First-principles data

Task: estimate the r²SCAN result for the lutetium selenide LuSe2 [P4/nmm].
Answer: magnetic moment 0.00 μB/atom

Task: estimate the r2SCAN+D4 result for α-ZrNBr.
Answer: enthalpy of formation -1.92 eV/atom

Q: What does r2SCANh give for 3R-ZnIn2S4?
A: The volume per atom is 23.1 Å3/atom.
When it is measured, the volume is 22.65 Å³/atom (diffraction).

Task: estimate the r²SCAN result for the lanthanum cobalt manganese oxide La2CoMnO6 [C2/m].
Answer: volume per atom 11.7 Å3/atom

Q: What does HSE06 give for the copper iron sulfide CuFe4S4 [Pmm2]?
A: The theoretical smallest valence-to-conduction band separation at the same k-point is 0.56 eV.

Task: estimate the r²SCAN result for UAsS [P4/nmm].
Answer: crystallographic density D_x 8.90 g cm⁻³ and DOS at E_F 0.54 per eV per atom
Measurements on it find a density of 9.326 g/cm³ (PbFCl type, X-ray diffraction).

Task: estimate the G0W0 with the Wannier-Mott model (from r2SCAN) result for Ca2WPN5 [Pmc21] (remark: with the binding by the Wannier-Mott model).
Answer: theoretical optical energy gap from BSE on top of G0W0 1.63 eV

Q: What does r2SCAN+rVV10 give for the calcium arsenide Ca3As2 [R-3c]?
A: The volume per atom is 30.7 Å3/atom.

Q: What does PBE give for zinc-blende BeTe?
A: The theoretical energy gap is 2.03 eV.
In experiments on it, the band gap is 2.8 eV (zinc blende, 300 K, indirect, optical reflection).

Task: estimate the r2SCAN+rVV10 result for the lanthanum copper zinc arsenide LaCuZnAs2 [P3m1].
Answer: volume per atom 20.9 Å3/atom

Task: estimate the r²SCAN result for Sc2CI [P63/mmc].
Answer: volume per atom 18.9 Å3/atom

Task: estimate the DFT (r2SCAN) result for the copper oxide Cu2O3 [R-3c] (start: r²SCAN).
Answer: band gap of the r2SCAN starting point for G0W0 0.67 eV

Task: estimate the r2SCAN+U result for the potassium lutetium titanium oxide KLuTi2O6 [R-3].
Answer: magnetic moment 0.00 μB/atom

Q: What does PBE give for the calcium platinum antimonide Ca4PtSb2 [P4/mmm]?
A: The volume per atom is 29.5 Å3/atom.

Q: What does r2SCAN+U+rVV10 give for FeF3·2H2O [C2/m]?
A: The magnetic moment is 0.00 μB/atom.

Task: estimate the r²SCAN result for double perovskite La2CuRhO6.
Answer: enthalpy of formation -2.33 eV/atom